First-principles data

formula & symmetry & system & functional & V/N [Å^3/atom] & experiment \\
\hline
HfZr3Pt4Pd8 intermetallic & I4/mmm & - & PET-OMat-S (machine-learned potential) & 16 & - \\
BiS3Sb & C2/m & - & rev-vdW-DF2 & 25 & - \\
Cu2As2O7 (copper diarsenate) & C2/m & uniaxial [001] strain of +0.8% & PET-OMat-S (machine-learned potential) & 13 & unstrained Cu2As2O7 (C2/c): volume 12.40 Å³/atom (293 K, diffraction) \\
BaSr3Ca4Bi4S2 & Amm2 & - & DFT-r2SCAN & 35 & - \\
AuBi intermetallic & P4/mmm & - & rSCAN & 24 & - \\
TlInMnSnI6 & R3 & - & PET-OMat-S (machine-learned potential) & 42 & - \\
chalcopyrite cadmium germanium diphosphide & - & - & DFT-PBEsol & 22 & volume 22.15 Å³/atom (diffraction) \\
NbIrCo2 intermetallic & Amm2 & uniaxial [010] strain of +1% & DFT-PBEsol & 13 & - \\
Hf3Ta2Se9Te & P3m1 & - & r2SCAN+rVV10 & 24 & - \\
AlB2 (aluminium diboride) & P6/mmm & uniaxial [11-20] strain of +1% & DFT-r2SCAN & 9 & - \\
Ge2SeTe & Pm & - & rev-vdW-DF2 & 27 & - \\
AgPtCuAl5 intermetallic & P4mm & uniaxial [001] strain of +1.5% & DFT-r2SCAN & 15 & - \\
magnesium mercury selenide MgHgSe2 & R3m & - & revTPSS & 28 & - \\
AsHgSb & P3m1 & +1% (0001) biaxial strain & mBEEF & 26 & - \\
CBr4 (tetrabromomethane) & C2/c & under 8 GPa pressure & DFT (LDA) & 20 & - \\
SSe5Sn5Te4 & P3m1 & +2% (0001) biaxial strain & rev-vdW-DF2 & 28 & - \\